Computed values

PBEsol gives rhombohedral ordered Sn₀.₅Ge₀.₅ [R3m] ((0001)-plane biaxial strain: +1%) a D(E) averaged from about 0.2 eV below to about 0.2 eV above EF of 0.127 states/eV per atom, a strain energy Es of 1.626 meV per atom and a direction-averaged in-plane stress σip (positive for tension) of 0.952 GPa.
WC gives orthorhombic NiHfSi₂ [Pmn2₁] (under biaxial strain of +1.5% in the (001) plane, other dimensions fixed) a D(E) averaged from about 0.2 eV below to about 0.2 eV above EF of 0.303 states/eV per atom, a strain energy Es of 7.938 meV per atom and a direction-averaged in-plane stress σip (positive for tension) of 5.714 GPa.
vdW-DF-cx predicts that bcc W has a D(E) averaged from about 0.2 eV below to about 0.2 eV above EF of 0.464 states/eV per atom, an average vF of 8.280 10⁵ m/s, a G_Hill of 159.6 GPa, an E_VRH of 412.3 GPa, a C11 of 551.0 GPa and a C12 of 219.6 GPa. Experiment gives W (Im-3m) a shear modulus of 148 GPa (polycrystal, 293 K), a Young's modulus of 400 GPa (bcc), a C11 of 501 GPa (bcc, single crystal, 298 K) and a C12 of 198 GPa (cubic, single crystal, 293 K).
PBE gives tetragonal GaZn₂Mg₆N [P4/mmm] (remark: doubtful) a D(E) averaged from about 0.2 eV below to about 0.2 eV above EF of 0.442 states/eV per atom.
WC gives trigonal OsPbPAs [P3m1] a D(E) averaged from about 0.2 eV below to about 0.2 eV above EF of 0.628 states/eV per atom and an average vF of 4.651 10⁵ m/s.
PBEsol gives AuAlS2 [R3m] a D(E) averaged from about 0.2 eV below to about 0.2 eV above EF of 0.147 states/eV per atom.
LDA gives orthorhombic Cr₂TiGe₆ [C222] a D(E) averaged from about 0.2 eV below to about 0.2 eV above EF of 0.693 states/eV per atom, a spin polarization near the Fermi level of 7.93 % and a largest local spin magnetic moment μ_spin of 0.440 Bohr magnetons.
r2SCAN+SOC predicts that tetragonal ThAs₂ [P4/nmm] has a D(E) averaged from about 0.2 eV below to about 0.2 eV above EF of 0.329 states/eV per atom.
PBE+D3(BJ) predicts that orthorhombic CuPb₂CdO₄ [Pmm2] (external pressure of 6 GPa) has a D(E) averaged from about 0.2 eV below to about 0.2 eV above EF of 0.146 states/eV per atom, a spin polarization near the Fermi level of 39.36 % and a largest local spin magnetic moment μ_spin of 0.431 Bohr magnetons.
vdW-DF-cx predicts that trigonal AuBNBr [P3m1] (remark: doubtful) has a D(E) averaged from about 0.2 eV below to about 0.2 eV above EF of 0.181 states/eV per atom.
RPBE predicts that millerite (NiS) [R3m] ((0001)-plane biaxial strain: +1%) has a D(E) averaged from about 0.2 eV below to about 0.2 eV above EF of 0.481 states/eV per atom.
PBE predicts that cubic NbC [Fm-3m] (keeping the VC lattice) has a D(E) averaged from about 0.2 eV below to about 0.2 eV above EF of 0.293 states/eV per atom, an average vF of 9.454 10⁵ m/s, a G_Hill of 351.4 GPa, an E_VRH of 903.7 GPa, a C11 of 1566 GPa and a C12 of 272.6 GPa. Experimentally, unstrained NbC (B1, Fm-3m) has a shear modulus of 188 GPa (300 K). Experimentally, unstrained NbC (cubic, Fm-3m) has a Young's modulus of 500 GPa (300 to 700 K).
WC predicts that L10 FeNi [P4/mmm] (-0.75% [001] uniaxial strain) has a D(E) averaged from about 0.2 eV below to about 0.2 eV above EF of 0.653 states/eV per atom, an average vF of 4.538 10⁵ m/s, a spin polarization near the Fermi level of -41.94 % and a largest local spin magnetic moment μ_spin of 2.609 Bohr magnetons. In experiments on unstrained FeNi (alloy, Fm-3m), the ordered moment is 2.6 μB (for Fe, neutron diffuse scattering).
PBE gives ZrMo2IrSi4 [Pm] a D(E) averaged from about 0.2 eV below to about 0.2 eV above EF of 0.658 states/eV per atom, a spin polarization near the Fermi level of -2.47 % and a largest local spin magnetic moment μ_spin of 0.334 Bohr magnetons.
PBEsol predicts that PtNiGeSi [Pmn21] (-3% uniaxial strain along [010]) has a D(E) averaged from about 0.2 eV below to about 0.2 eV above EF of 0.301 states/eV per atom, a strain energy Es of 4.961 meV per atom and a longitudinal stress in uniaxial tension (+) or compression (−) of -4.082 GPa.
PBE gives D022 TaAl3 [I4/mmm] a D(E) averaged from about 0.2 eV below to about 0.2 eV above EF of 0.146 states/eV per atom.